Simulation summary

ordered Mg<sub>0.5</sub>Zn<sub>0.5</sub>O (No. 166), neutral Zn vacancy (VZn), supercell size: 52 atoms / DFT-LDA / highest spin moment of any atom 0.111 Bohr magnetons
NaAlGe (P4/nmm), (100) surface, 10.4 Å film / DFT (PBE) (remark: doubtful: it includes the strain energy of another functional's geometry) / surface energy σ 0.55 J m-2
WMo<sub>2</sub>VS<sub>8</sub> (No. 25), neutral vanadium-on-Mo antisite defect (site 2 of 2), supercell size: 24 atoms / PBE+D3(BJ) (remark: doubtful) / DOS within ~0.4 eV of E<sub>F</sub> 0.362 states/eV per atom
ReSTe (No. 216) / DFT (PBE) / cell length a 10.18 Å / D<sub>calc</sub> 8.705 g/cm3 / mean NN distance 2.508 Å / closest atom–atom distance 2.347 Å; vs experimental value: a = 10.057 Å (diffraction)
ordered AlTe<sub>0.5</sub>Se<sub>0.5</sub>, As-on-Te substitution (AsTe) (site 3 of 3) in a sheet, doped with 16.7% arsenic / DFT (PBEsol) / ionisation energy 5.25 eV
HfZrTiN<sub>3</sub> (No. 156), C-on-N substitution (CN) (next to 3 Hf and 3 Zr), substituted fraction x = 1/12 / rSCAN (remark: doubtful: it includes the strain energy of another functional's geometry) / energy of substitution 1.55 eV
HfO<sub>2</sub> (100) surface (No. 29), film 13.2 angstroms in thickness / PW91 / calculated bandgap energy 4.14 eV; vs experimental value: HfO2 (phase not stated): band gap = 6.0 eV (gate oxide)
beta-GaN (110) surface, film 9.6 angstroms in thickness / DFT (PBE) / mean NN distance 1.925 Å / vertical distance between the film's topmost and bottommost nuclei 8.114 Å / closest atom–atom distance 1.863 Å
Hf<sub>3</sub>Zr<sub>2</sub>S<sub>3</sub>Se<sub>7</sub> (No. 156), Br-on-S substitution (BrS) (site 3 of 3), substituted fraction x = 1/9 / rVV10 (remark: doubtful) / net spin magnetic moment per cell 0.457 Bohr magnetons / highest spin moment of any atom 0.058 Bohr magnetons
ordered SnS<sub>1.25</sub>Se<sub>0.75</sub> (No. 160), Ga-on-Sn substitution (GaSn) (next to 4 S and 2 Se), doped with 12.5% gallium / DFT (PBEsol) / calculated HOMO-LUMO energy gap ΔE<sub>HL</sub> 0.000 eV
ZrNbMo<sub>2</sub>S<sub>8</sub> (No. 156), Sb-on-Mo substitution (SbMo) (site 2 of 2), substituted fraction x = 1/6 / MACE-MPA-0 (machine-learned potential) (remark: doubtful: it includes the strain energy of another functional's geometry) / energy of substitution 4.53 eV
Y2Sc3GaN6 (P3m1) / DFT (PBEsol) / cell length a 3.245 Å / c-axis length 15.66 Å